First-principles data

| compound | space group | system | method | result | expt. |
|---|---|---|---|---|---|
| tetragonal Nb5GaSn2 | I4/mcm, No. 140 | - | r2SCAN | average volume per atom 18 Å³ per atom | volume = 18.13 Å³/atom (diffraction) |
| Co5Ga4Ge3 | R-3m | - | r2SCAN | density 8.46 g cm⁻³; E_compound − E_competing phases 30 meV per atom; cohesive energy per atom 4.01 eV atom⁻¹; electronic DOS g(E_F) 0.36 per eV per atom | - |
| cubic NaCu3TiS4 | P-43m, No. 215 | - | PBE | computed lowest direct bandgap 1.97 eV | - |
| hexagonal Sc6NiTe2 | P-62m, No. 189 | - | PBE | net magnetization 0.0 μ_B/atom | - |
| cubic LiMgP | P-43m, No. 215 | - | LAK | heat of formation -0.9 eV atom⁻¹ | - |
| Li2SiAs2 | I-42d | - | r2SCAN | heat of formation -0.5 eV atom⁻¹ | - |
| R-MnO2 | - | - | r2SCAN+U | net magnetization 0.0 μ_B/atom | - |
| CoVO3 | Pna21 | - | r2SCAN | heat of formation -2.0 eV atom⁻¹ | - |
| orthorhombic Pb2TiTcO6 | Pma2, No. 28 | - | r2SCAN | largest atomic magnetic moment 1.51 Bohr magnetons; saturation magnetization 0.00 T | - |
| orthorhombic Li5CuO3 | Cmme, No. 67 | - | HSE06 | computed lowest direct bandgap 3.30 eV | - |
| monoclinic Mg3Mn2VO6 | C2, No. 5 | element: V | PBEsol+U+V | average linear-response Hubbard U 6.11 eV; average metal–ligand intersite Hubbard V from linear response 0.82 eV; d-projected weight at the valence-band maximum (VBM) within PBEsol+U+V 34 % | - |
| rhombohedral LaSb5O12 | R-3m, No. 166 | - | r2SCAN | net magnetization 0.0 μ_B/atom | - |
| orthorhombic Sr4SbI5 | Cmmm, No. 65 | - | r2SCAN+rVV10 | mass of iodine liberated in step 1 relative to initial sample mass 22.9 % | - |
| C3PO2 | P1 | - | r2SCAN | average volume per atom 12 Å³ per atom | - |
| sanguite (KCuCl3) | - | - | r2SCAN | computed VBM–CBM gap 1.3 eV | - |
| orthorhombic BaLaAgTe3 | Cmcm, No. 63 | - | r2SCAN+rVV10 | heat of formation -1.6 eV atom⁻¹ | - |